compound & space group & case & functional & result & lab value \\
\hline
Co1 Fe1 & R$\bar{3}$m, #166 & - & PBEsol & volume per atom 10.9 Å3/atom & Co1 Fe1 (Pm-3m): volume 11.66 Å³/atom (diffraction) \\
In2AlBN4 & Cm & - & r2SCAN & m$_{e}$* 0.19 mₑ & - \\
tetragonal zircon BiVO4 & I41/amd & - & PBEsol & theoretical band gap 2.60 eV & - \\
lanthanum lutetium oxide (LaLuO$_{3}$) & P3m1, #156 & +2.25% shear strain between [0001] and [1-100] & CHGNet 0.3.0 (machine-learned potential) & energy difference ΔE with respect to the unstrained lattice 1.267 meV per atom; shear stress 1.212 GPa & - \\